Calculated properties

According to HSE03, a sheet of Sb2Se2Te (R3m) (1 layer) has a calculated minimum direct band gap of 1.171 eV. According to r2SCAN, the (110) surface of HfSnS4 (Imma) (5.2 Å film) has a calculated minimum direct band gap of 1.646 eV. At the HSE06@PBE level, a (11-20) slab of BiNaS$_{2}$ (R-3m, #166) (12.2 Å slab) shows a calculated minimum direct band gap of 2.398 eV. Experimentally, BiNaS2 (alloy, Fm-3m) has a band gap of 1.4 eV (nanostructure, optical absorption). According to LDA, a (0 1 0) slab of SiO$_{2}$ (Pna2$_{1}$, #33) (7.1 Å slab) has a calculated minimum direct band gap of 4.183 eV. Experiment gives bulk SiO2 (P42/mnm) an optical gap of 8.75 eV (single crystal, 290 K, optical absorption threshold). According to r2SCAN, a 2D form of Bi1 Ge1 Sb1 Te4 (R3m) (1-layer slab) has a calculated minimum direct band gap of 0.705 eV. When bulk Bi1 Ge1 Sb1 Te4 (trigonal, R-3m) is measured, the band gap is 0.2 eV. At the HSE06@PBE level, a (1 0 0) slab of ordered Mg$_{0.5}$Zn$_{0.5}$F$_{2}$ (P-42$_{1}$m, #113) (4.7 Å slab) shows a calculated minimum direct band gap of 7.090 eV. According to rev-vdW-DF2, 3R-MoS$_{2}$ has a calculated minimum direct band gap of 1.778 eV. At the r2SCAN level, a (1 1 0) slab of GaAlInAs$_{3}$ (C222$_{1}$, #20) (5.5 Å slab) shows a calculated minimum direct band gap of 0.563 eV. According to HSE06@PBE, a (11-20) slab of ordered Mg$_{0.5}$Cd$_{0.5}$Se (R3m, #160) (4.3 Å slab) has a calculated minimum direct band gap of 3.321 eV. According to HSE06@PBE, a (0001) slab of Ga$_{2}$Se$_{3}$ (P6$_{1}$22, #178) (12.8 Å slab) has a calculated minimum direct band gap of 1.967 eV. In the lab, bulk Ga2Se3 (α, sphalerite, F-43m) shows a smallest direct gap of 2.1 eV. At the LDA level, a (001) film of NaAsF6 (about 8 Å thick (on the ordered crystal's own axes), with H for the outermost F) shows a calculated minimum direct band gap of 5.609 eV. According to HSE06, a (1 0 0) slab of ordered ZnS$_{0.4}$Se$_{0.4}$Te$_{0.2}$ (I-4m2, #119) (8.1 Å slab) has a calculated minimum direct band gap of 2.454 eV. At the PBEsol level, a (110) film of BaTe (thickness ~10 Å, Cd replacing the outermost Ba atoms) shows a calculated minimum direct band gap of 0.399 eV. At the HSE06@PBE level, a (0001) slab of alpha-quartz BeF$_{2}$ (7.0 Å slab) shows a calculated minimum direct band gap of 9.462 eV. According to PBE, a (0 1 0) slab of SnSi$_{5}$ (Imm2, #44) (hydrogen-terminated film, 5.9 Å thick) has a calculated minimum direct band gap of 1.130 eV. According to LDA, Al5P2As3 (I-4m2) has a calculated minimum direct band gap of 1.581 eV. According to HSE06@PBE, the (10-10) surface of CsRbCl2 (P-3m1) (4.0 Å film) has a calculated minimum direct band gap of 5.691 eV. According to HSE06@PBE, NaNCO (R3m, #160) has a calculated minimum direct band gap of 6.223 eV. At the PBE+D3 level, zincblende CdTe shows a calculated minimum direct band gap of 0.759 eV. When CdTe (F-43m) is measured, the band gap is 1.47 eV (direct). According to PBEsol, AlInO$_{3}$ (R3m, #160) has a calculated minimum direct band gap of 2.396 eV. At the HSE06@PBE level, a sheet of GaAgBr$_{4}$ (C2/m, #12) (number of layers: 2) shows a calculated minimum direct band gap of 2.414 eV. At the HSE06@PBE level, the (0001) surface of beta-Si3N4 (P63/m) (4.3 Å film) shows a calculated minimum direct band gap of 2.827 eV. In experiments on bulk Si3N4 (c (cubic), Fd-3m), the band gap is 4.8 eV. At the r2SCAN level, a (11-20) slab of Cd$_{2}$BaCTe (P3m1, #156) (4.4 Å slab) shows a calculated minimum direct band gap of 0.912 eV. At the PBE0@PBE level, body-centered tetragonal ZnO shows a calculated minimum direct band gap of 3.412 eV. Experiment gives ZnO (wurtzite, P63mc) a band gap of 3.35 eV (300 K, direct).